First-principles data

crystal & space group & theory & remark & result & observed \\
\hline
La3CuGeSe7 & P63 & rev-vdW-DF2 & - & computed least direct gap 1.14 eV & band gap 2.0 eV (hexagonal, approximate value) \\
Lu5Ge3 & P63/mcm & hybrid DFT (HSE06) & - & lattice constant a 8.296 Å; lattice constant c 6.234 Å & a = 8.24, c = 6.17 Å (hexagonal) \\
cobalt difluoride & P42/mnm & DFT (r2SCAN) & - & isotropic shear modulus 36.0 GPa; isotropic Young's modulus 98.0 GPa; isotropic Poisson's ratio 0.361; elastic constant C11 128 GPa; elastic constant C12 108 GPa; elastic constant C13 97.2 GPa & shear modulus 39.2 GPa (single crystal, Voigt-Reuss-Hill average of measured single-crystal constants), Poisson's ratio 0.347 (rutile, 298 K, Hill average from single-crystal elastic constants, ultrasonic pulse) \\
K3Cr2P3S12 & P21/c & optB88-vdW & it relaxed far from the starting structure & formation energy -0.77 eV/atom & - \\
CaC2-type gadolinium dicarbide & - & r²SCAN0 & - & volume 14.5 Å³/atom & - \\
cubic trizirconium tetranitride & - & DFT (PBEsol) & - & volume 10.8 Å³/atom & volume 10.94 Å³/atom (diffraction) \\
huanzalaite (magnesium tungsten oxide) & - & PBE0 & - & highest phonon at Γ with LO-TO splitting 947 cm⁻¹ & - \\
D022 VNi3 & - & hybrid DFT (HSE06) & - & formation energy -0.11 eV/atom & - \\
PrPt & Pnma & r²SCANh & - & volume 24.6 Å³/atom & - \\
ZrSeS & P3m1 & RPBE & it relaxed far from the starting structure & formation energy -1.43 eV/atom & - \\
gadolinium orthovanadate & I41/amd & vdW-DF-cx & - & formation energy -3.11 eV/atom & - \\
AgCd2GaS4 & Pmn21 & r²SCAN-L & - & lattice constant a 8.214 Å; lattice constant b 6.935 Å; lattice constant c 6.648 Å & a = 8.139, b = 6.939, c = 6.601 Å (293 K, diffraction, on the paper's own axes) \\